Task: estimate the HSE result for a sheet of GeBi2S2Te2 (+3.2% uniaxial strain in its plane, at right angles to a shortest lattice vector) (remark: doubtful).
Answer: E_vac − E_CBM 4.8 eV

Q: What does GGA-PBE give for MnBiO₂S (space group P4mm) (in the BiCoO₂S lattice)?
A: The electronic density of states near the Fermi level (within about 0.2 eV) is 0.157 states/eV per atom, the spin polarisation of the electronic states near the Fermi level is 99.94 % and the largest on-site spin moment is 3.116 μB.

Q: What does PET-OMat-S (machine-learned potential) give for SrO₂ (space group Fm-3m) (at a pressure of 4 GPa)?
A: The ΔH relative to I4/mmm is 607.6 meV/atom.

Task: estimate the PBE+D3(BJ) result for W2Mo2Se3Te5 (space group Pm) (+1% uniaxial strain along [010]).
Answer: maximum first-shell bond length around selenium 2.668 angstrom and ⟨ε⊥⟩ -0.462 %

Task: estimate the PBE+D3(BJ) result for GaS (space group P6₃mc).
Answer: unit-cell edge length a 3.591 angstrom, unit-cell parameter c 30.82 angstrom, ρ_calc 3.928 g/cm3, mean nearest-neighbour distance 2.341 angstrom, shortest S–X distance (X in the first shell) 2.341 angstrom and maximum first-shell bond length around sulfur 2.341 angstrom
Experimentally, GaS (hexagonal (lamellar), P63/mmc) has a density of 3.86 g/cm³.

Task: estimate the MACE-MPA-0 (machine-learned potential) result for KScTi2O6 (space group Amm2) (remark: without LO-TO splitting).
Answer: highest-frequency Γ mode without LO–TO splitting 790 cm⁻¹

Q: What does GFN1-xTB (tight binding) give for SnSi7C8 (space group Pm) (+1.5% biaxial strain in the (001) plane)?
A: The average volume per atom is 12 Å3/atom.

Task: estimate the PET-OMat-S (machine-learned potential) result for WMoCo6 (space group P-6m2) (-1% uniaxial strain along [0001]).
Answer: average volume per atom 11 Å3/atom

Task: estimate the DFT-LDA result for NbTi₂N₃ (space group C2/m).
Answer: minimum optical phonon frequency ω_min at the Γ point (imaginary modes negative) 108.7 cm⁻¹

Q: What does PBE+D3(BJ) give for WNbS₃Te (space group Pm) (+1% biaxial strain parallel to (001), zero out-of-plane strain)?
A: The mean nearest-neighbour distance is 2.476 angstrom, the shortest Nb–X distance (X in the first shell) is 2.423 angstrom and the maximum first-shell bond length around niobium is 2.499 angstrom.

Q: What does GGA-PBE give for Hf3W3Ga2 (space group R32) (+1% biaxial strain in the (0001) plane)?
A: The strain perpendicular to the (0001) plane is -1.089 %.

Q: What does LAK give for GeGa₂Te₄ (space group R3m) (biaxially strained by +1.6% in the (0001) plane)?
A: The electronic density of states near the Fermi level (within about 0.2 eV) is 0.218 states/eV per atom.

Q: What does DFT-LDA give for rock-salt LiF (at a pressure of 5 GPa) (remark: doubtful)?
A: The harmonic average of the effective mass of holes over crystal directions is 2.206 m₀.

Task: estimate the PET-OMat-S (machine-learned potential) result for Nb₂SrC₂ (space group P2/m) (biaxially strained by -1% in the (001) plane).
Answer: elastic strain energy 2.197 meV/atom and average of the two in-plane principal stresses (tension taken as positive) -2.040 GPa

Task: estimate the GGA-PBEsol result for BaLiF₃ (space group Pm-3m).
Answer: εs 15
When BaLiF3 (Pm-3m) is measured, the static permittivity is 11.71 (cubic).

Q: What does GGA-PBEsol give for calcite-type VBO₃ (space group R-3c) (+2.4% biaxial strain parallel to (0001), zero out-of-plane strain)?
A: The electronic density of states near the Fermi level (within about 0.2 eV) is 0.465 states/eV per atom, the spin polarisation of the electronic states near the Fermi level is 100 %, the largest on-site spin moment is 1.601 μB and the average of the two in-plane principal stresses (tension taken as positive) is 12.27 GPa.

Q: What does r²SCAN give for TaAs (space group I41md) (-2.25% biaxial strain in the (001) plane)?
A: The minimum optical phonon frequency ω_min at the Γ point (imaginary modes negative) is 125.6 cm⁻¹.

Task: estimate the GGA-PBEsol result for α-Fe (starting from orthorhombic Fmmm).
Answer: ρ_calc 8.572 g/cm3, mean nearest-neighbour distance 2.413 angstrom, unit-cell edge length a 2.786 angstrom and minimum Fe–neighbor distance d_min 2.413 angstrom
Experimentally, it has a density of 7897 kg/m³ (293 K) and a = 2.866 Å (α, cI2, 298 K).

Task: estimate the HSE03 result for wurtzite InN.
Answer: calculated lowest direct band-gap energy E_dir 0.541 eV
As measured, it has a band gap of 0.7 eV (photoluminescence).

Task: estimate the SevenNet-l3i5 (machine-learned potential) result for SnPbY₆ (space group P4/mmm).
Answer: bulk modulus B 46 GPa

Task: estimate the PET-OMAD-S (machine-learned potential) result for ordered Ge₀.₁₂₅Si₀.₈₇₅ (space group R3m) (-4.5% biaxial strain parallel to (0001), zero out-of-plane strain).
Answer: elastic strain energy 59.64 meV/atom and average of the two in-plane principal stresses (tension taken as positive) -11.47 GPa

Task: estimate the GGA-PBE result for Ru₁₁Mo (space group R32) (ε = +1% along [1-100], all other strain components zero).
Answer: mean nearest-neighbour distance 2.656 angstrom, shortest Ru–X distance (X in the first shell) 2.646 angstrom and maximum first-shell bond length around ruthenium 2.762 angstrom

Task: estimate the MACE-MPA-0 (machine-learned potential) result for BiNaTeSe (space group P3m1) (ordering with P3m1 symmetry, 50% of pairs unlike).
Answer: E − E(P3m1 order, 33% unlike pairs) 21.09 meV/atom

Task: estimate the PET-OMAD-S (machine-learned potential) result for ordered RbMg₀.₅Zn₀.₅F₃ (space group P4/mmm) (biaxially strained by +1.5% in the (001) plane).
Answer: elastic strain energy 2.446 meV/atom and average of the two in-plane principal stresses (tension taken as positive) 1.862 GPa

Task: estimate the PET-OMat-S (machine-learned potential) result for Ni₂FeCrP₂ (space group P-62m).
Answer: average volume per atom 11 Å3/atom

Task: estimate the GGA-PBE result for TiSi (space group Cmmm).
Answer: minimum optical phonon frequency ω_min at the Γ point (imaginary modes negative) 122.8 cm⁻¹

Task: estimate the GGA-PBEsol result for PbTl (space group R-3m).
Answer: bulk modulus B 38 GPa

Q: What does GGA-PBE give for CoMn₄B₂Si (space group I4/mcm)?
A: The largest on-site spin moment is 2.190 μB.

Q: What does GGA-PBE give for Cu₅Co₃Ru₂ (space group P-6m2) (biaxially strained by -1% in the (10-10) plane)?
A: The unit-cell parameter c is 20.50 angstrom, the ρ_calc is 9.624 g/cm3, the mean nearest-neighbour distance is 2.531 angstrom, the shortest Cu–X distance (X in the first shell) is 2.536 angstrom, the maximum first-shell bond length around copper is 2.615 angstrom and the strain perpendicular to the (10-10) plane is 0.843 %.

Q: What does SCAN give for sphalerite-type CdTe (uniaxial strain ∥ [001]: -1%)?
A: The average volume per atom is 34 Å3/atom.
In experiments on unstrained CdTe (F-43m), the volume is 34.01 Å³/atom (diffraction).

Task: estimate the PET-OMat-S (machine-learned potential) result for KSrAu2Al2 (space group Cm) (remark: without LO-TO splitting).
Answer: highest-frequency Γ mode without LO–TO splitting 253 cm⁻¹

Q: What does GW (G₀W₀@PBE) give for ordered In₀.₂₅Ga₀.₂₅Al₀.₅N (space group P3m1)?
A: The calculated energy band gap is 2.1 eV.